Crystal, Space group, Case, Theory, Remark, Result, measured
Ti3CN2 (010), Immm, 4.2 Å film, GGA-PBEsol, -, workfunction 3.01 eV, -
TaSSe, P21/m, "freestanding sheet, 2 layers", PBE+D3(BJ), -, workfunction 4.88 eV, -
Pb2OFCl (110), Cmme, 5.3 Å film, GGA-PBEsol, doubtful: it includes the strain energy of another functional's geometry, surface energy 0.34 J/m2, -
SbAsO5, C2/c, -, SevenNet-l3i5 (machine-learned potential), -, E_form -1.22 eV per atom, -
Y2ScNbO7, Cm, "(010) surface, 14.4 Å film", GGA-PBE, -, computed VBM–CBM gap 3.68 eV, -
CaF2-type NiSi2, -, -, GGA-PBE, -, lattice constant a 5.451 angstrom; theoretical density 4.712 g cm⁻³; mean NN distance 2.360 angstrom; minimum nearest-neighbour distance 2.360 angstrom, "a = 5.395 Å (fluorite), density = 4.83 g/cm³"
MoO3-II, P21/m, "sheet, 2 layers", HSE06@PBE, -, computed minimum direct band gap 4.191 eV, "MoO3 (orthorhombic alpha-MoO3, Pnma): smallest direct gap = 3.2 eV (nanostructure, diffuse reflectance spectroscopy)"
ordered In0.25Al0.75As0.75Sb0.25, Cm, -, LDA, -, electron band mass 0.09 m_e, -
MgCuAs, P4/nmm, "tellurium replacing arsenic, 1 in 8", PET-MAD-S 1.6 (machine-learned potential), -, substitution energy 0.47 eV, -
orthorhombic BaBr2, Pnma, "(001) surface, 4.9 Å film", PBE0@PBE, -, valence band maximum below the vacuum level 8.63 eV, -
Y2Sc2InN5, I4/mmm, "carbon replacing nitrogen (next to 5 Sc and 1 Y), 20% C", GGA-PBE, -, lattice constant a 3.365 angstrom; unit cell dimension c 23.89 angstrom; average of the 6 shortest interatomic distances from the doping site 2.377 angstrom; lattice volume change on a per-atom basis 2.206 %, -
LiNiO2 (100), C2/m, 4.7 Å film, GGA-PBEsol, -, net magnetization 0.25 Bohr magnetons per atom, -